Simulation summary

Ag$_2$O$_3$(010) in Fdd2, 9.6 Å thick | MACE-MPA-0+D3(BJ) (machine-learned potential) | surface energy 1.08 J/m2
gamma-GaSe, 2D slab, number of layers: 1 | r2SCAN+D3(BJ) | ionization energy 6.14 eV; vs experimental value: GaSe (phase not stated): ionisation energy = 5.4 eV
CuPt-ordered AsIn$_2$P, neutral interstitial H atom ($\mathrm{H_{i}}$), 28-atom host supercell, chemical potentials taken from the elemental phases | PBEsol+D3(BJ) (remark: doubtful: it includes the strain energy of another functional's geometry) | defect formation energy 0.97 eV
Bi$_2$MnSe$_2$Te$_2$ in R-3m, neutral Mn on the Te site ($\mathrm{Mn_{Te}}$), 28-atom host supercell | PBE+D3(BJ) | net spin moment of the cell 23 μB | largest spin moment on one atom 4.268 μB
KMgN$_2$Sc in P-4m2, neutral missing Mg atom ($\mathrm{v_{Mg}}$), 40-atom host supercell, chemical potentials taken from the elemental phases | optB88-vdW (remark: doubtful: it includes the strain energy of another functional's geometry) | defect formation energy 4.45 eV
PdAuSn6Bi2 in P2, (001) surface, 17.6 Å film | r2SCAN meta-GGA (remark: doubtful) | density of states within about 0.2 eV of the Fermi level 0.410 states/eV per atom
Mg$_3$O$_4$Zn in Pmm2, O-site N ($\mathrm{N_{O}}$) (site 4 of 4), 1-in-16 replacement | PW91 (remark: doubtful: it includes the strain energy of another functional's geometry) | substitution energy 5.11 eV
OsPTi in P31m, neutral missing P atom ($\mathrm{v_{P}}$) (next to 3 Os and 6 Ti), 27-atom host supercell, chemical potentials taken from the elemental phases | PET-MAD-S 1.6 (machine-learned potential) | defect formation energy 3.79 eV
O$_2$Ti(B) in C2/m, (100) surface plane, 5.9 Å thick | vdW-DF-cx | surface energy 0.63 J/m2; vs experimental value: TiO2 (rutile, P42/mnm): mean surface energy = 2.2 J/m² (calorimetry)
LaP$_2$Ru$_2$(101) in I4/mmm, 3.8 Å thick | PET-MAD-S 1.6 (machine-learned potential) | surface energy 1.68 J/m2
Co2Cu2Al in Imm2, (110) surface, 8.3 Å film | DFT-LDA | work function 4.93 eV
Nb4Ta2C3 in C2/m, (110) surface, 9.2 Å film | r2SCAN meta-GGA | density of states within about 0.2 eV of the Fermi level 0.528 states/eV per atom
rock-salt HfN in Fm-3m, neutral B interstitial, 54-atom cell | r2SCAN meta-GGA | density of states within about 0.4 eV of the Fermi level 0.250 states/eV per atom
δ-H$_2$Ti(111) in Fm-3m, 17.9 Å thick | optB88-vdW | work function 4.38 eV
MoNbSi$_8$W$_2$(010) in Cmmm, 4.0 Å thick | DFT (PBEsol) | mean distance to the nearest neighbour 2.486 Å | distance between the film's outermost nuclei 2.466 Å | shortest distance between two atoms 2.445 Å
ε-InSe, 2D slab, layer count 3 | HSE06 hybrid DFT | calculated band gap 1.47 eV; vs experimental value: InSe (P-6m2): optical gap = 1.9 eV (film, 2 layers, 300 K, photoluminescence)
zinc-blende InSb, In-site Hf ($\mathrm{Hf_{In}}$), 1-in-16 replacement | DFT (PBEsol) | net spin moment of the cell 0.925 μB | largest spin moment on one atom 0.337 μB
CCaFKO$_3$, (11-20) thin film, with a thickness of about 8 Å | DFT (PBEsol) | lattice constant a 4.432 Å | lattice constant b 8.777 Å | mean distance to the nearest neighbour 1.764 Å | height between the outermost atoms 7.188 Å
MoNb, (010) thin film, thickness ≈ 9 Å, indexed as {110} in the underlying cubic cell, Ti substituted for the outermost Mo | DFT (PBE) | calculated band gap 0.00 eV
K$_3$Na in Fm-3m | DFT (PBE) | density of states within about 0.4 eV of the Fermi level 0.684 states/eV per atom | Drude plasma energy (mean over directions) 3.665 eV | resistivity times mean free path, ρλ (mean over directions) 25.16 10⁻¹⁶ Ω m² | energy of mixing from Na and K in the Im-3m structure 16.66 meV/atom
t-O$_2$Zr(101), 5.9 Å thick | DFT (PBEsol) | ionization energy 6.66 eV
Al5PAs3Sb in P1, neutral Al vacancy (next to 1 As, 1 P and 2 Sb), 30-atom cell, from the pure elements | rev-vdW-DF2 (remark: doubtful: it includes the strain energy of another functional's geometry) | defect formation energy 2.61 eV
BrCl$_3$Cs$_2$Li$_2$ in P-4m2 | PET-OMat-S (machine-learned potential) | highest zone-centre vibration of the computed cell 366.2 cm⁻¹
Bi$_4$S$_6$Sb$_4$SeTe$_5$ in Pm | DFT-LDA (remark: doubtful) | hole mass (harmonic mean over directions) 0.375 m_e
GaAlNP in R3m, (11-20) surface, 3.5 Å film | PBE+D4 | calculated smallest direct gap 0.924 eV
Hf3ZrC4 in R-3m, Ta substituting for Hf (site 2 of 2), 1 in 12 | MACE-MPA-0 (machine-learned potential) | substitution energy 0.52 eV
WZ AlAs | DFT (PBE) | volume 23.5 Å³/atom; vs experimental value: AlAs (F-43m): volume = 22.67 Å³/atom (diffraction)
BaO$_6$SrTi$_2$ in Fm-3m | HSE06 hybrid DFT | calculated band gap 3.11 eV; vs experimental value: BaO6SrTi2 (alloy, Pm-3m): band gap = 3.46 eV (film, optical absorption edge)
CoAgCu in P3m1 | DFT (PBEsol) (remark: not the ground state) | density of states within about 0.4 eV of the Fermi level 0.858 states/eV per atom | spin polarisation near the Fermi level -63.06 % | largest spin moment on one atom 1.677 μB
BiSb$_2$ScTe$_6$ in Cm, 2D slab, number of layers: 1 | DFT-LDA (remark: doubtful: it includes the strain energy of another functional's geometry) | energy of formation -0.32 eV/atom
CuZn$_3$(0001) in P6$_3$/mmc, 8.6 Å thick | PET-OMAD-S (machine-learned potential) | surface energy 1.05 J/m2
InKS$_2$ in R-3m, neutral In on the K site ($\mathrm{In_{K}}$), 28-atom host supercell | DFT (PBE) | mean outward shift of the defect site's first shell of neighbours -0.013 Å | largest shift of a host atom 0.030 Å